First-principles data

With PBEsol+DMFT, we obtain for TiMo₂SiC₂ (P6₃/mmc) a largest lasting moment of a d shell in the paramagnet of 0.093 μB, a largest instantaneous moment of a d shell of 1.734 μB and a mass enhancement of the quasiparticles of 1.089. Calculations on Sr₂ZnBi₂ (Cmc2₁) with PET-OMat-S (machine-learned potential) yield a lowest optical phonon at the zone centre (negative if imaginary) of 43.59 cm⁻¹. With PET-OMat-S (machine-learned potential), we obtain for In5N2P2Sb (R3m) a lowest optical phonon at the zone centre (negative if imaginary) of 26.70 cm⁻¹. With MACE-MPA-0 (machine-learned potential), we obtain for La₄Au₂Zn₃Ag₃ (Fmm2) an energy of formation of -0.50 eV/atom. Calculations on RuCuGa₂ (P4/mmm) (fixed RuIrGa₂ cell) with HSE yield a density of states within about 0.2 eV of the Fermi level of 0.316 states/eV per atom and a mean Fermi velocity of 7.851 10⁵ m/s. Calculations on TiNiCuAl (F4̄3m) (P = 12 GPa) with PET-OMAD-S (machine-learned potential) yield a lowest optical phonon at the zone centre (negative if imaginary) of 151.2 cm⁻¹. Calculations on AlP (P4₂/mnm) (+1.5% uniaxial strain parallel to [001]) with evGW@r2SCAN yield a computed smallest direct gap of 2.635 eV. Experiment gives unstrained AlP (F-43m) a smallest direct gap of 3.62 eV (experimental value from Madelung's handbook). With r²SCAN, we obtain for KLaSTe (R3m) a mean electronic relative permittivity of 5.123, a long-wavelength refractive index (mean over directions) of 2.264 and a birefringence (extraordinary less ordinary index) of -0.342.